First-principles data

- Mg1 S4 Te1 Zn4 (R3m, rhombohedral): DFT (r2SCAN) theoretical density 4.108 g/cm3, avg. NN distance rNN 2.376 angstrom, lattice parameter a 3.956 angstrom, lattice constant c 48.47 angstrom, ⟨d⟩ from the Mg site to its 4 NNs 2.433 angstrom
- BaMg3SnN4 (Cm): DFT (r2SCAN) theoretical density 4.843 g/cm3, avg. NN distance rNN 2.152 angstrom, lattice parameter a 12.19 angstrom, unit cell dimension b 3.524 angstrom, lattice constant c 8.620 angstrom, interaxial angle β in the conventional cell 134.5 deg
- YPt2Ag3 (Imm2): DFT (r2SCAN) theoretical density 12.01 g/cm3, avg. NN distance rNN 2.802 angstrom, lattice parameter a 5.292 angstrom, unit cell dimension b 5.508 angstrom, lattice constant c 7.617 angstrom, first-shell ⟨d⟩ at the Ag site 2.976 angstrom
- half-Heusler ZrIrSb: DFT (r2SCAN) theoretical density 10.60 g/cm3, avg. NN distance rNN 2.742 angstrom, lattice parameter a 6.331 angstrom, ⟨d⟩ from the Sb site to its 4 NNs 2.742 angstrom [experiment: a = 6.292 Å (polycrystal, 295 K, X-ray diffraction)]